DFT results

CsMnCu3As2 (Pnma) by the learned potential PET-OMATPES (at r2SCAN+rVV10's structures) => formation energy predicted by a machine-learning potential -0.297 eV/atom, ML-potential energy difference with respect to the mixture or the alternative candidate 40 meV per atom, ML-potential pressure P at the DFT lattice parameters 1.5 GPa
ordered Hf0.5Ti0.5N (I41/amd) by r²SCAN => atomic volume 11 A^3/atom
Mn3Co2Si3 (P63/mcm) by r²SCAN => calculated density 6.41 g/cc, energy above the convex hull of competing phases 57 meV per atom, cohesive energy 4.52 eV/atom, density of states at the Fermi energy 0.36 per eV per atom
gallium tantalum oxide (GaTaO4) (P21212) by r2SCAN+rVV10 => computed VBM–CBM gap 3.3 eV [lab value: GaTaO4 (P2/c): band gap = 4.61 eV (powder, diffuse reflectance)]
yttrium hafnium fluoride (YHfF7) (Cmcm) by r²SCAN => calculated density 5.04 g/cc, energy above the convex hull of competing phases 23 meV per atom, cohesive energy 6.08 eV/atom
Mo4B2C3 (P63/mmc) by HSE => computed VBM–CBM gap 0.0 eV
ScCrFeSi2 (Pbcm) by r²SCAN => net magnetization 0.0 μ_B/atom
lithium iron fluoride (Li3FeF6) (C2/m) by r2SCAN+U (remark: the magnetic order is undecided) => net magnetization 0.5 μ_B/atom